DFT results

formula  symmetry  system  observed  theory  remark  highest Γ-point phonon frequency [cm⁻¹]
cubic RuLaNaH6  F-43m, no. 216  -  -  r²SCAN  without LO-TO splitting  1830
K3NaN4Br2  Cm  on the lattice of K3NaN4Cl2  -  r²SCAN  without LO-TO splitting  1934
O3-MoLiO2  -  -  -  r²SCAN  without LO-TO splitting  660
trigonal ThNa2Sb2  P-3m1, no. 164  -  -  r²SCAN  without LO-TO splitting  177
tetragonal Pt3Hf5  P-4m2, no. 115  -  -  GGA-PBEsol  without LO-TO splitting  232
tetragonal ZnRuNbHf  I4/mmm, no. 139  -  -  HSE  without LO-TO splitting  220
Ba3SnS4  Pmm2  -  -  PET-OMAD-S (machine-learned potential)  without LO-TO splitting  247
hexagonal Ni5Pt  P-6m2, no. 187  -  -  MEAM (force field)  without LO-TO splitting  293
GaAlP2  P3m1  +3.6% shear strain between [1-100] and [0001]  -  r²SCAN  without LO-TO splitting  445
trigonal Re4S3Se5  P3m1, no. 156  on the lattice of W4S3Se5  -  r²SCAN+D3(BJ)  without LO-TO splitting  359
Rb2BiOF5  I4mm  -  -  r²SCAN  without LO-TO splitting  689
monoclinic CaC2N2Se2  C2/c, no. 15  +3.6% uniaxial strain along [010]  -  HSE  without LO-TO splitting  2123
tetragonal CuMg4Si  I422, no. 97  -  -  PET-OMat-S (machine-learned potential)  without LO-TO splitting  287
Hf3SSe2Te3  P3m1  -3% biaxial strain in the (0001) plane  -  rVV10  without LO-TO splitting  288
Rb2NaIrCl6  I4/m  -  -  r²SCAN  without LO-TO splitting  338
zinc-blende CdS  -  +0.8% uniaxial strain along [111]  CdS (F-43m): highest zone-centre phonon 246 cm⁻¹ (film, 4.1 nm, 100 K, in situ resonant Raman)  GGA-PBEsol  without LO-TO splitting  232